DFT results

formula; symmetry; system; functional; theoretical minimum direct band gap [eV]; experimental value
ZrOTe; P4/nmm; -; SOGGA11-X; 3.262; -
Al3NPAs; Imm2; +1% uniaxial strain along [010]; r2SCAN0; 2.170; -
KS2Sb; C2/c; -1.5% uniaxial strain parallel to [010]; HSE; 2.313; unstrained KS2Sb (C2/c): band gap 1.67 eV (polycrystal, 300 K, database entry flagged as not calculated)
Zn2SiO4; I-42m; +1% uniaxial strain along [001], other dimensions held; DFT-LDA; 3.552; unstrained Zn2SiO4 (willemite, R-3): band gap 5.4 eV